BaCaMg4P4 (P2/m), +1% (100) biaxial strain
functional: PBEsol
volume per atom: 23.2 Å^3/atom

1T-SnSSe
functional: optB88-vdW
E_form: -0.36 eV/atom

Sr (Fm-3m)
functional: PBEsol
unit cell dimension a: 5.925 Å
crystallographic density Dx: 2.798 g/cm³
mean nearest-neighbour (NN) spacing: 4.190 Å
experiment: a = 6.085 Å (α, cF4), density = 2.6 g/cm³ (α (fcc))

PdNi3Ge2Si2 (Pm)
functional: PET-OMat-S (machine-learned potential)
remark: without LO-TO splitting
highest optical phonon frequency at Γ: 354 cm^-1

GeVCSn (P3m1)
functional: PBEsol
E_form: 0.70 eV/atom

HfTiO4 (I-4m2), at 10 GPa
functional: LDA
remark: doubtful
lowest ω_opt(Γ) (< 0 if imaginary): 95.28 cm^-1

calcite-type FeBO3 (R-3c)
functional: PBEsol
remark: not the ground state; doubtful
average DOS within approximately ±0.2 eV of the Fermi level: 0.550 states/eV per atom
largest local magnetic moment (spin contribution): 3.736 μB
experiment: ordered moment = 4.7 μB (for Fe, at 77 K)

Ga4P2AsSb (Cm)
functional: PBE
crystallographic density Dx: 4.717 g/cm³
mean nearest-neighbour (NN) spacing: 2.431 Å
unit cell dimension a: 13.44 Å
b-axis length: 4.060 Å
lattice parameter c: 7.043 Å
lattice parameter β (conventional cell): 100.0 deg

Pb3Sn3STe5 (Pmmm)
functional: r²SCAN
volume per atom: 32.4 Å^3/atom

Er2Co17B3 (R-3m)
functional: PBE
E_form: -0.08 eV/atom

CaLa2S4 (I-42d), -2% (001) biaxial strain
functional: PBEsol
average electron effective mass: 0.51 m0

Cu6SnSb (Pmm2), +3% axial strain along [001] at fixed cross-section
functional: PBE
remark: doubtful
energy difference ΔE with respect to the unstrained lattice: 4.529 meV atom⁻¹

Al2NP (P3m1), +6.75% [0001]/[1-100] shear strain
functional: r2SCAN+D3(BJ)
calculated energy gap: 0.00 eV

Nb4ZrC2N3 (P-6m2)
functional: PBEsol
average DOS within approximately ±0.2 eV of the Fermi level: 0.537 states/eV per atom

HgZn3S4 (P3m1), +1.5% (0001) biaxial strain
functional: PBE
average electron effective mass: 0.12 m0

MnFe4Co5 (P2/m)
functional: MEAM (force field)
volume per atom: 11.5 Å^3/atom

SiGe (P-6m2), -0.8% (0001) biaxial strain
functional: GFN1-xTB (tight binding)
volume per atom: 22.9 Å^3/atom

In3As2Sb (Cm), Cm order with 50% unlike pairs
functional: PBE+D2
remark: doubtful: it includes the strain energy of another functional's geometry
E_form: 0.10 eV/atom

Fe3Ni2 (Fmmm)
functional: PBEsol
volume per atom: 10.8 Å^3/atom

CoO (P4_2/mmc)
functional: PBE
volume per atom: 9.7 Å^3/atom
experiment: CoO (Fm-3m): volume = 9.65 Å³/atom (diffraction)

La2TiInO6 (R-3)
functional: PBE
largest local magnetic moment (spin contribution): 0.863 μB

ScInN2 (Cmmm)
functional: B3LYP
calculated lowest direct bandgap: 2.810 eV

Pb2FeTaO6 (P4/mmm), +1% (100) biaxial strain
functional: MACE-MPA-0 (machine-learned potential)
energy difference ΔE with respect to the unstrained lattice: 2.414 meV atom⁻¹
average in-plane normal stress (+ tensile, − compressive): 2.869 GPa

NaIF2 (R-3m)
functional: PBE+D3(BJ)
volume per atom: 22.1 Å^3/atom